{"formula": "orthorhombic MnLiPO₄", "sg": "Pnma, no. 62", "xc": "hybrid DFT (HSE06)", "volume per atom [A^3/atom]": 10.8, "expt.": "volume 10.81 Å³/atom (diffraction)"}
{"formula": "GaP", "xc": "r2SCAN+D3", "volume per atom [A^3/atom]": 20.0, "expt.": "volume 20.24 Å³/atom (diffraction)"}
{"formula": "orthorhombic CuGd₂BaO₅", "sg": "Pnma, no. 62", "xc": "r2SCAN0", "local spin moment on Gd [μB]": 6.91, "local spin moment on Cu [μB]": 0.75}
{"formula": "geikielite (TiMgO₃)", "xc": "DFT (r2SCAN)", "bulk modulus [GPa]": 179, "expt.": "bulk modulus 161 GPa (single crystal, high-pressure single-crystal X-ray diffraction)"}
{"formula": "tetragonal Ag₅CsTe₃", "sg": "P4₂/mnm, no. 136", "xc": "LAK", "theoretical minimum direct energy gap [eV]": 0.50}
{"formula": "hcp Sc", "xc": "BLYP", "lattice parameter along the a axis [Å]": 3.341, "unit-cell parameter c [Å]": 5.169, "expt.": "a = 3.309, c = 5.273 Å"}
{"formula": "rhombohedral CdCl₂", "sg": "R3̄m, no. 166", "case": "r2SCAN+rVV10 optimized structure", "xc": "QSGW with the vertex", "theoretical band gap [eV]": 6.21, "expt.": "band gap 6.4 eV (single crystal, near-normal-incidence reflectance)"}
{"formula": "orthorhombic Ir₂S₃", "sg": "Pbcn, no. 60", "xc": "r2SCANh", "volume per atom [A^3/atom]": 15.7}
{"formula": "zinc-blende SiC", "xc": "DFT (r2SCAN)", "energy of cohesion [eV per atom]": 6.44, "expt.": "cohesive energy 1227 kJ/mol (β, 0 K, from formation enthalpies)"}
{"formula": "orthorhombic In₂Eu₃P₄", "sg": "Pnnm, no. 58", "xc": "DFT (r2SCAN)", "magnetic moment [μ_B/atom]": 2.33}
{"formula": "alpha-SnSe", "sg": "Pnma", "xc": "RPBE, Reuss's bound, as under hydrostatic pressure", "bulk modulus [GPa]": 6, "expt.": "bulk modulus 39.8 GPa (GeS-type orthorhombic (Phase I), powder, 300 K, EOS fit to synchrotron XRD P-V data)"}
{"formula": "rock-salt SrS", "case": "r2SCAN+rVV10 optimized structure", "xc": "RPA", "ΔHf [eV per atom]": -2.48, "expt.": "formation enthalpy -108.1 kcal/mol (NaCl type)"}
{"formula": "rock-salt AgCl", "xc": "vdW-DF2", "theoretical minimum direct energy gap [eV]": 2.58, "expt.": "smallest direct gap 5.1 eV (roughly, at an unstated temperature, from the absorption edge)"}
{"formula": "spinel Cr₂MnS₄", "xc": "hybrid DFT (HSE06)", "theoretical band gap [eV]": 1.95}
{"formula": "cubic BAs", "sg": "F4̄3m, no. 216", "xc": "LAK", "ΔHf [eV per atom]": -0.09}
{"formula": "orthorhombic CrBaO₄", "sg": "Pnma, no. 62", "xc": "revPBE+D3", "G_iso [GPa]": 9.58, "polycrystalline elastic modulus E [GPa]": 26.8, "aggregate Poisson's ratio": 0.401, "elastic stiffness constant C11 [GPa]": 76.5, "elastic stiffness constant C12 [GPa]": 38.6, "elastic stiffness constant C13 [GPa]": 34.9}